DFT results

r2SCAN+D3(BJ)-ATM predicts that LaBa<sub>2</sub>SbO<sub>6</sub> (No. 12) has a cell volume per atom of 16.0 Å3/atom. r2SCAN+D4 gives LuBaO<sub>6</sub>I (No. 149) a cell volume per atom of 16.4 Å3/atom. GFN1-xTB (tight binding) gives Be<sub>4</sub>SeTe<sub>3</sub> (No. 115) a cell volume per atom of 20.4 Å3/atom. rVV10 gives ReTaS<sub>3</sub>Te (No. 156) a cell volume per atom of 21.3 Å3/atom. DFT (PBEsol) predicts that Tl<sub>2</sub>MgSiSe<sub>4</sub> (No. 121) (under biaxial strain of +2% in the (001) plane) has a cell volume per atom of 26.4 Å3/atom. DFT-LDA predicts that HgAg<sub>2</sub>GeSSe<sub>3</sub> (No. 8) has a cell volume per atom of 24.2 Å3/atom. MS1 gives AgMn<sub>3</sub>As (No. 115) a cell volume per atom of 20.6 Å3/atom. SCAN+rVV10 gives Ba2AlTaO6 (Fm-3m) a cell volume per atom of 12.5 Å3/atom. r2SCAN+rVV10 predicts that Hf2ZrSnSe8 (C2/m) has a cell volume per atom of 25.8 Å3/atom. r2SCAN+rVV10 predicts that Bi<sub>2</sub>Sb<sub>2</sub>STe<sub>5</sub> (No. 160) has a cell volume per atom of 32.2 Å3/atom. PET-OMAD-S (machine-learned potential) gives Sn<sub>3</sub>NO<sub>4</sub>F<sub>3</sub> (No. 146) (under 10 GPa) a cell volume per atom of 12.9 Å3/atom. PET-OMAD-S (machine-learned potential) gives Ru3WO8 (Immm) a cell volume per atom of 10.6 Å3/atom. DFT (PBEsol) predicts that YZrBi (P4/nmm) has a cell volume per atom of 25.7 Å3/atom. DFT (PBEsol) predicts that Sr<sub>2</sub>LiPO (No. 123) has a cell volume per atom of 20.0 Å3/atom. DFT (r2SCAN) gives AlGa<sub>3</sub>PAs<sub>3</sub> (No. 25) (ε_[010] = +1.5%, uniaxial) a cell volume per atom of 22.3 Å3/atom. DFT (PBEsol) gives Sc<sub>2</sub>Si<sub>2</sub>Se<sub>7</sub> (No. 12) a cell volume per atom of 25.3 Å3/atom. r2SCAN-L gives GaAl<sub>2</sub>B<sub>6</sub> (No. 166) a cell volume per atom of 8.8 Å3/atom. DFT (r2SCAN) gives LaNiGe<sub>2</sub>Sn (No. 107) a cell volume per atom of 20.6 Å3/atom. HSE06+D3 gives SiAsS (No. 2) (ε_[100] = -1.2%, uniaxial) a cell volume per atom of 23.7 Å3/atom. HISS+SOC predicts that PdRhBa<sub>2</sub> (No. 160) (ε_[1-100] = +2.25%, uniaxial) has a cell volume per atom of 38.6 Å3/atom. mBEEF predicts that GaIn<sub>4</sub>As<sub>5</sub> (No. 82) has a cell volume per atom of 27.5 Å3/atom. mBEEF gives PbHfO3 (R-3) (remark: doubtful: it relaxed to a cell whose proportions differ from the given one's by over 8%) a cell volume per atom of 18.0 Å3/atom. Experiment gives PbHfO3 (Pbam) a volume of 14.12 Å³/atom (diffraction). DFT (PBEsol) predicts that CaK<sub>2</sub>Cl<sub>4</sub> (No. 12) (under biaxial strain of +2% in the (010) plane) has a cell volume per atom of 29.1 Å3/atom. PET-OMAD-S (machine-learned potential) predicts that TiCsO<sub>6</sub>Cl (No. 149) (under biaxial strain of +1.2% in the (0001) plane) has a cell volume per atom of 15.5 Å3/atom. r2SCAN+D3(BJ) predicts that AgLa<sub>2</sub>Si (No. 225) has a cell volume per atom of 26.1 Å3/atom. DFT (PBEsol) predicts that GaCd<sub>3</sub>Sr (No. 107) has a cell volume per atom of 24.2 Å3/atom. DFT (r2SCAN) predicts that Sc6Zn2CO (Fm-3m) has a cell volume per atom of 17.3 Å3/atom. MS-B86bl predicts that VW (No. 227) has a cell volume per atom of 14.6 Å3/atom. DFT-LDA gives MnP-type nickel monosilicide (ε_[100] = +2%, uniaxial) a cell volume per atom of 11.7 Å3/atom. Experiment gives unstrained NiSi (Pnma) a volume of 12.15 Å³/atom (diffraction). mBEEF predicts that LaIn2O4I (P4/mmm) has a cell volume per atom of 18.9 Å3/atom. hybrid DFT (HSE06) gives Mn<sub>2</sub>B<sub>2</sub>Si (No. 65) (under biaxial strain of -0.8% in the (001) plane) a cell volume per atom of 8.1 Å3/atom. PET-OMAD-S (machine-learned potential) predicts that Ta2AlC MAX phase (P63/mmc) (+2.4% biaxial strain in the (10-10) plane) has a cell volume per atom of 14.6 Å3/atom.